Calculated properties

Q: What does r2SCAN give for ZnBeF4 (Pnma)?
A: The cell volume per atom is 11 Å3/atom.

Task: estimate the r2SCAN+rVV10 result for a V(Te)⁰ center in Tm₆C₃Te₂ (C2/m) (Te-rich limit).
Answer: E_f 3.6 eV

Q: What does r2SCAN give for Ta8W7Au6 (Fmmm)?
A: The formation energy is -0.1 eV atom⁻¹.

Task: estimate the r2SCAN+rVV10 result for Sn₂Nb₂C(0001) (R3̄m).
Answer: surface energy 0.7 J m-2

Task: estimate the PBE0 result for antifluorite Rb2Se (Fm-3m).
Answer: Eg (PBE0) 3.35 eV

Task: estimate the DD-RSH-CAM with spin-orbit coupling result for K2Ba3Hf2O5ClF5 (P4/nmm).
Answer: computed DD-RSH-CAM minimum direct gap minus fundamental gap 0.44 eV

Q: What does r2SCAN give for RuSc₃Br₄ (Pnma)?
A: The magnetization M is 0.0 μ_B/atom.

Task: estimate the r2SCANh result for PdBaSe (Cmcm).
Answer: computed Eg^dir 0.94 eV, computed band gap in the presence of spin-orbit coupling 0.92 eV, crystallographic density Dx 6.42 g/cm^3 and decomposition energy (negative if stable) 163 meV per atom

Q: What does r2SCAN give for Ga₂Co₃Y (Cmmm)?
A: The cell volume per atom is 15 Å3/atom.
Experimentally, Ga2Co3Y (P6/mmm) has a volume of 15.18 Å³/atom (diffraction).

Q: What does r2SCAN+rVV10 give for Pt₉Sr₅P₇ (P6̄)?
A: The computed bandgap is 0.0 eV.

Task: estimate the HSE06 result for ZrCaLi₂F₈ (I4̄).
Answer: formation energy -3.7 eV atom⁻¹

Task: estimate the HSE06 result for PaPrO₄ (C2/m) (remark: 4f levels left out).
Answer: computed bandgap 4.7 eV

Q: What does r2SCAN give for calcium indate (CaIn₂O₄) (Fd3̄m)?
A: The compression modulus is 134 GPa.

Q: What does r2SCAN give for PtRh₂Os (I4/mmm)?
A: The magnetization M is 0.0 μ_B/atom.

Task: estimate the r2SCAN+U result for Mo₁₅ZnMg₈O₃₂ (Cm).
Answer: compression modulus 156 GPa

Task: estimate the r2SCAN result for magnesium aluminum oxide (MgAl₂O₄) (P2₁/m).
Answer: cell volume per atom 9 Å3/atom
When MgAl2O4 (Fd-3m) is measured, the volume is 9.42 Å³/atom (diffraction).